Computed values

crystal	space group	case	method	result	measured
EuNiAl4Si2	P4/mmm	-	r²SCAN	calculated density 4.53 g/cm^3; energy above the lowest-energy combination of other phases -24 meV atom⁻¹; cohesive energy Ec 4.29 eV atom⁻¹; density of states at the Fermi energy 0.25 per eV per atom	-
KNaCaSiO4	I-4	-	r²SCAN	net magnetic moment μ 0.00 μB/atom	-
tetragonal Sc-Fe-Ru compound Sc2FeRu	No. 139	-	r²SCAN	calculated density 6.07 g/cm^3; cohesive energy Ec 5.01 eV atom⁻¹; density of states at the Fermi energy 0.491 per eV per atom	-
tetragonal Hf-Au-Al compound Hf5Au4Al	No. 85	-	PBE	net magnetic moment μ 0.00 μB/atom	-
Ta3S2	Aem2	-	r²SCAN+rVV10	calculated density 11.12 g/cm^3; energy above the lowest-energy combination of other phases -42 meV atom⁻¹; cohesive energy Ec 7.12 eV atom⁻¹; density of states at the Fermi energy 0.07 per eV per atom	-
monoclinic bismuth sesquioxide	No. 15	-	r²SCAN	volume 16.9 Å³/atom	Bi2O3 (P-421c): volume 16.88 Å³/atom (diffraction)
cubic Ac2MnPtO6 (actinium manganese platinum oxide)	No. 225	-	r²SCAN+U	ΔHf -2.59 eV atom⁻¹	-
Ni(CN)Cl	Immm	-	r²SCAN	calculated density 2.84 g/cm^3; energy above the lowest-energy combination of other phases 300 meV atom⁻¹; cohesive energy Ec 4.70 eV atom⁻¹	-
monoclinic Fe2GeO5	No. 15	-	r²SCAN+U	calculated smallest direct band-gap energy Eg,dir 2.64 eV	-
hexagonal lanthanum sesquioxide	No. 164	-	r²SCAN+rVV10	ΔHf -3.74 eV atom⁻¹	formation enthalpy -1792 kJ/mol, or -3.714 eV/atom (powder, 298.15 K, assessed combustion and solution calorimetry)
vacancy-ordered double perovskite Cs2PdBr6	Fm-3m	-	HSE06	calculated band gap 1.45 eV	band gap 1.58 eV (single crystal, diffuse reflectance)
orthorhombic indium monoiodide	No. 63	-	optB86b-vdW	ΔHf -0.49 eV atom⁻¹	formation enthalpy -116 kJ/mol, or -0.601 eV/atom (orthorhombic)
trigonal Li2BaMg(PO4)2	No. 147	-	r²SCAN	ΔHf -2.85 eV atom⁻¹	-
monoclinic cadmium orthoarsenate	No. 12	-	r²SCAN	ΔHf -1.37 eV atom⁻¹	Cd3(AsO4)2 (phase not stated): formation enthalpy -1934.3 kJ/mol (298.15 K)
Pd2CoGa	I4/mmm	-	r²SCAN	volume 13.8 Å³/atom	-
monoclinic LiAsTeS	No. 6	-	r²SCAN+D4	volume 23.7 Å³/atom	-
trigonal Cs-Ni-Pb-Sn compound CsNi3PbSn4	No. 156	-	r²SCAN	ΔHf -0.19 eV atom⁻¹	-
TiNiSi-type LaPtSn	No. 62	-	r²SCAN+rVV10	compression modulus 104 GPa	-
orthorhombic vanadium dibromide	No. 34	transition: Néel	PBE force theorem, mean field	mean-field Néel temperature from the magnetic force theorem 543 K	-
tetragonal Sr4Fe3ZrO12 (strontium iron zirconium oxide)	No. 127	-	r²SCAN+U	volume 12.0 Å³/atom	-
hexagonal LiNbS2 (lithium niobium sulfide)	No. 194	-	HSE06+D3	volume 14.6 Å³/atom	volume 15.49 Å³/atom (diffraction)
K2TaBr6	I4/mmm	-	r²SCAN+rVV10	calculated band gap 0.38 eV	-
CsSrCl3	Cmcm	-	PBE	volume 35.8 Å³/atom	-
Cu2SiSe3	Cc	-	HSEsol	volume 20.3 Å³/atom	-
rhombohedral BaMn(TeO3)2	No. 148	start: r²SCAN	DFT (r²SCAN)	Eg (r2SCAN starting point of G0W0) 2.60 eV	-
cubic strontium silicofluoride	No. 216	-	PBE	volume 14.4 Å³/atom	-
zircon-type TmCrO4	-	-	PBE	ΔHf -2.65 eV atom⁻¹	-
tetragonal Li2MnN2 (lithium manganese nitride)	No. 122	-	r²SCAN	volume 10.1 Å³/atom	-
trigonal SrGaGeH	No. 156	-	r²SCAN	net magnetic moment μ 0.00 μB/atom	-
rhombohedral Ag3Sb4O13	No. 160	-	r²SCAN	ΔHf -1.01 eV atom⁻¹	-
monoclinic TlMnO(OH)3	No. 5	-	r²SCAN+U+rVV10	net magnetic moment μ 0.00 μB/atom	-
rhombohedral NaFe2OsO6 (sodium iron osmium oxide)	No. 146	-	r²SCAN+rVV10	net magnetic moment μ 0.70 μB/atom	-